- CrAl (Fd-3m), -1.5% biaxial strain in the (110) plane: DFT-PBEsol mean atomic volume 12.4 Å3/atom
- trigonal B2 Ga1 N2 P1 (P3m1, #156): DFT-r2SCAN heat of formation -0.41 eV/atom
- rhombohedral Cd1 S1 Sb1 Tl1 (R3m, #160): DFT-PBEsol near-Fermi-level density of states (DOS, window half-width ≈ 0.2 eV) 0.079 states/eV per atom, G$_{Hill}$ 14.50 GPa, polycrystalline Young's modulus (Hill) 39.17 GPa, c$_{11}$ 68.05 GPa, c$_{12}$ 35.03 GPa, c$_{13}$ 28.49 GPa
- orthorhombic Ga1 O6 Y3 (Cmc2$_1$, #36): HLE17 median of the optical transition energies 9.519 eV
- rhombohedral Al2 Ge1 O6 Zn1 (R3, #146): sX-LDA calculated band-gap energy 6.22 eV
- monoclinic Cd2 S3 Te1 Zn2 (Cm, #8): rMS-RPBEl harmonic mean of the directional hole effective masses 0.296 m_0
- monoclinic H8 N2 S2 Si4 (C2/c, #15), under biaxial strain of -3% in the (100) plane: DFT-HSE06 calculated direct gap E$_g$,dir 4.824 eV
- δ-TaNi$_3$: r²SCAN+rVV10 mean atomic volume 11.9 Å3/atom [observed: volume 12.22 Å³/atom (diffraction)]
- orthorhombic C$_4$H$_6$N$_2$O$_2$Ge (Pmmn, #59): rVV10 heat of formation -0.38 eV/atom
- G-phase MnAl$_{12}$, under biaxial strain of -0.75% in the (001) plane: DFT-r2SCAN near-Fermi-level density of states (DOS, window half-width ≈ 0.4 eV) 0.263 states/eV per atom, energy difference ΔE with respect to the unstrained lattice 1.240 meV/atom, mean in-plane stress σ$_∥$ (positive = tensile) -1.750 GPa
- SnMoS2Se2 (Pm): r²SCAN+rVV10 mean atomic volume 22.8 Å3/atom
- tetragonal O9 Pb3 Sn1 Ti2 (P4/mmm, #123), 1.5 GPa: DFT-r2SCAN lattice parameter a 3.985 Å, c 11.90 Å, theoretical density 8.613 g/cm^3, mean nearest-neighbor separation 2.128 Å, mean distance between the tin site and the 6 closest atoms 2.020 Å
- tetragonal lanthanum copper oxytelluride (LaCuOTe) (P4/nmm, #129): DFT-HSE06 calculated direct gap E$_g$,dir 2.244 eV, harmonic mean of the directional hole effective masses 0.439 m_0 [observed: band gap 2.4 eV (powder, optical measurement)]
- tetragonal Au1 Mg1 Si2 Sr1 (I$\bar{4}$m2, #119): DFT-HSE06 heat of formation -0.47 eV/atom
- CrAu5 (Cmmm), -3.6% uniaxial strain along [010], other dimensions held: DFT-PBEsol mean nearest-neighbor separation 2.795 Å, minimum first-shell coordination distance d$_{min}$ of Au 2.793 Å, maximum first-shell Au–neighbour separation r$_{max}$ 2.895 Å
- tetragonal Co1 Rh1 Ti4 (P4/mmm, #123): DFT-r2SCAN theoretical density 6.660 g/cm^3, mean nearest-neighbor separation 2.630 Å, lattice parameter a 3.013 Å, c 9.706 Å, mean distance between the rhodium site and the 12 closest atoms 2.782 Å
- trigonal Hf1 I6 Ru1 (P$\bar{3}$1m, #162): DFT (LDA) electron effective mass m* 0.81 m_0
- TaMnSe5 (P21/m), +1.5% uniaxial strain along [010]: DFT (LDA) (remark: not the ground state) total magnetic moment per atom 0.52 μB per atom
- aluminum antimonide (AlSb): DFT-PBEsol mean atomic volume 29.1 Å3/atom [observed: volume 28.86 Å³/atom (diffraction)]
- monoclinic Al2 Ga1 In5 N2 P6 (Cm, #8), +2% [001] uniaxial strain: DFT-r2SCAN lattice parameter a 25.57 Å, b-axis length 3.868 Å, c 6.899 Å, theoretical density 4.460 g/cm^3, mean nearest-neighbor separation 2.296 Å, minimum first-shell coordination distance d$_{min}$ of In 2.168 Å
- orthorhombic Ge6 Li1 (Cmcm, #63): DFT-PBEsol mean atomic volume 21.6 Å3/atom
- monoclinic Ag1 Au1 C4 P4 (P2/c, #13): optPBE-vdW calculated direct gap E$_g$,dir 1.254 eV
- rhombohedral Al4 Ni2 Ru1 (R3m, #160): optB88-vdW (remark: doubtful: the average over energy may be far from the value at the Fermi level itself, and can even change the other way) near-Fermi-level density of states (DOS, window half-width ≈ 0.2 eV) 0.682 states/eV per atom
- rhombohedral Al5 Bi3 Ga2 P4 (R3m, #160): optPBE-vdW mean atomic volume 25.9 Å3/atom
- monoclinic Mo4 Re1 S9 Te1 (Cm, #8), under biaxial strain of -1.6% in the (001) plane: rVV10 total magnetic moment per atom 0.03 μB per atom
- C20H28Se4 (P-1), on the lattice of C20H28S4: r²SCAN+D3(BJ) (remark: doubtful: the cell isn't fully relaxed) harmonic mean of the directional hole effective masses 1.203 m_0
- orthorhombic Ba1 Ca3 Se4 (Cmmm, #65): DFT-PBEsol heat of formation -2.01 eV/atom
- monoclinic In4 La1 Rh2 Y1 (C2/m, #12): DFT-HSE06 calculated band-gap energy 0.00 eV
- monoclinic Rb4 Se1 Te3 (Pm, #6), lattice parameters set to Cs$_4$Te$_3$Se values: DFT-HSE06 calculated band-gap energy 1.63 eV
- tetragonal Ag2 Fe1 Ni1 (P4mm, #99): optPBE-vdW heat of formation 0.16 eV/atom
- PbGe3Se6 (Pm), +4.5% shear strain between [100] and [010]: r²SCAN+rVV10 (remark: doubtful) energy difference ΔE with respect to the unstrained lattice 3.808 meV/atom
- tetragonal Bi2 Cu1 Na1 O2 Se2 (P$\bar{4}$m2, #115): DFT-PBEsol heat of formation -0.79 eV/atom